Simulation summary

MS2 run on cubic LaAlO₃, uniaxial strain ∥ [001]: -1% finished: volume per atom = 10.7 Å³ per atom; vs lab value: unstrained LaAlO3 (Pm-3m): volume 11.08 Å³/atom (diffraction)
MACE-MPA-0 (machine-learned potential) run on cubic Na₃AgO (Pm3̄m, cubic) finished: E_form = -0.72 eV per atom
LDA run on orthorhombic Hf₂ZrCN₂ (Imm2, orthorhombic) finished: DOS within ~0.2 eV of EF = 0.261 states/eV per atom
SevenNet-l3i5 (machine-learned potential) run on trigonal CaCd₂ZnO₄ (P3m1, trigonal) finished: E_form = -1.53 eV per atom
PBE+U run on triclinic Ag₂Cr₅Ge₄O₁₄ (P1, triclinic) finished: volume per atom = 14.4 Å³ per atom
PBEsol run on orthorhombic HfTi₂VO₈ (Cmm2, orthorhombic) (remark: doubtful) finished: DOS within ~0.4 eV of EF = 0.274 states/eV per atom, spin polarization around the Fermi energy = 94.42 %
PBE run on trigonal InB₂As₂P (P3m1, trigonal) finished: theoretical bandgap = 0.00 eV
AM05 run on α-Zr (P6₃/mmc, hexagonal) finished: volume per atom = 22.5 Å³ per atom; vs lab value: volume 23.28 Å³/atom (diffraction)
EAM (force field) run on TiCoCu2 (P4mm), +1.5% biaxial strain in the (001) plane, other dimensions held (remark: doubtful: it relaxed to a cell whose proportions differ from the given one's by over 8%) finished: elastic strain energy = 4.010 meV per atom, average in-plane stress (σxx + σyy)/2 (tensile > 0) = 3.122 GPa
HSE06@PBE run on tetragonal Pb₂ZrHfO₆ (P4mm, tetragonal) finished: theoretical minimum direct band gap = 3.700 eV
r2SCAN run on cubic Li₆AsPO₈ (P23, cubic) finished: volume per atom = 9.8 Å³ per atom
PET-OMat-S+D3(BJ) (machine-learned potential) run on tetragonal KCuH₃ (I4/mcm, tetragonal), uniaxial strain ∥ [110]: +2.4% (remark: doubtful: the cells may differ in a second way, such as a distortion that only some of them made, so their differences needn't come from the stated change; without LO-TO splitting) finished: highest phonon wavenumber at q = 0 (without LO–TO splitting) = 1531 cm-1
MS2 run on tetragonal Ba₂ScTaO₆ (P4/mmm, tetragonal), (110)-plane biaxial strain: +1.5% finished: theoretical bandgap = 1.13 eV; vs lab value: unstrained Ba2ScTaO6 (Fm-3m): band gap 4.66 eV (powder, diffuse reflectance)
LDA run on rock salt ZrN finished: DOS within ~0.2 eV of EF = 0.317 states/eV per atom, average Fermi velocity = 10.66 10⁵ m/s, GH = 166.4 GPa, modulus of elasticity (Hill average) = 417.3 GPa, c11 = 617.7 GPa, c12 = 114.6 GPa; vs lab value: shear modulus 153 GPa (rock salt, average shear modulus), Young's modulus 510 GPa (fcc), C11 471 GPa (rock salt), C12 88 GPa (rock salt)
PBE run on orthorhombic MnPO₄ (Cmcm, orthorhombic), (001)-plane biaxial strain: +2% finished: d_max from P to its first coordination shell = 1.575 Å, relative change in the (001) interplanar spacing = -1.445 %
PBEsol run on monoclinic YNbO₄ (P2₁/c, monoclinic), -1.5% equibiaxial strain in (100), other strain components zero finished: average nearest-neighbor distance ⟨dNN⟩ = 1.992 Å, d_min(Nb–first shell) = 1.930 Å, d_max from Nb to its first coordination shell = 2.012 Å
r2SCAN run on trigonal W₃Mo₅N₈ (P3̄m1, trigonal), -3% [11̄00] uniaxial strain, lateral dimensions fixed finished: average nearest-neighbor distance ⟨dNN⟩ = 2.129 Å, d_min(W–first shell) = 2.100 Å, d_max from W to its first coordination shell = 2.226 Å
PBE0@PBE run on Pb₂SSe, ultrathin sheet, +0.75% in-plane biaxial strain (remark: doubtful) finished: E_vac − E_VBM = 5.01 eV
PBEsol run on orthorhombic Ta₂O₅ (Pmm2, orthorhombic) finished: hole effective mass (harmonic mean over directions) = 1.855 m₀
rigid-ion Morse (force field) run on CaMnSnO4 (Imma), +2% uniaxial strain along [100] finished: elastic strain energy = 2.736 meV per atom, σ (uniaxial, tension positive) = 3.142 GPa
SCAN run on CuPt-ordered Ga₂PAs (R3m, rhombohedral), (0001)-plane biaxial strain: +1% finished: elastic strain energy = 2.471 meV per atom, average in-plane stress (σxx + σyy)/2 (tensile > 0) = 1.831 GPa
PBEsol run on monoclinic Ge₂HfN₄ (Pm, monoclinic), +4.5% equibiaxial strain in (010), other strain components zero finished: average nearest-neighbor distance ⟨dNN⟩ = 1.928 Å, d_min(N–first shell) = 1.895 Å, d_max from N to its first coordination shell = 2.164 Å
PBEsol run on rock salt AgF (remark: doubtful) finished: DOS within ~0.2 eV of EF = 0.219 states/eV per atom
rev-vdW-DF2 run on trigonal Ge₂InSbTe₅ (P3m1, trigonal), uniaxial strain ∥ [112̄0]: +0.5% finished: theoretical bandgap = 0.00 eV
HSE06@PBE run on orthorhombic MgCd₂STe₂ (Imm2, orthorhombic), (100)-plane biaxial strain: +1% finished: theoretical bandgap = 1.45 eV
TPSS run on w-InN finished: volume per atom = 16.0 Å³ per atom; vs lab value: volume 15.39 Å³/atom (diffraction)
HSEsol run on Al2TeSe (R3m) finished: theoretical bandgap = 1.55 eV
MACE-MPA-0 (machine-learned potential) run on tetragonal Co₃Pt₂Ni₃ (P4mm, tetragonal) finished: E_form = -0.07 eV per atom
WC run on α-cristobalite SiO2 (P41212) (remark: doubtful: it includes the strain energy of another functional's geometry) finished: E_form = -2.77 eV per atom; vs lab value: formation enthalpy -909.5 kJ/mol (α-cristobalite, 298 K)
MACE-MPA-0 (machine-learned potential) run on orthorhombic Fe₃Co₂Ni (Cmmm, orthorhombic) (remark: doubtful: it relaxed to a cell whose proportions differ from the given one's by over 8%) finished: volume per atom = 11.7 Å³ per atom
LDA run on hexagonal VC (P6̄m2, hexagonal), +2% equibiaxial strain in (0001), other strain components zero finished: theoretical bandgap = 0.00 eV; vs lab value: unstrained VC (NaCl type, Fm-3m): band gap 0 eV (a metal, no gap)
EAM (force field) run on tetragonal TiTaCo₆ (P4/mmm, tetragonal), uniaxial strain ∥ [100]: -1.5% finished: elastic strain energy = 0.902 meV per atom, σ (uniaxial, tension positive) = -1.512 GPa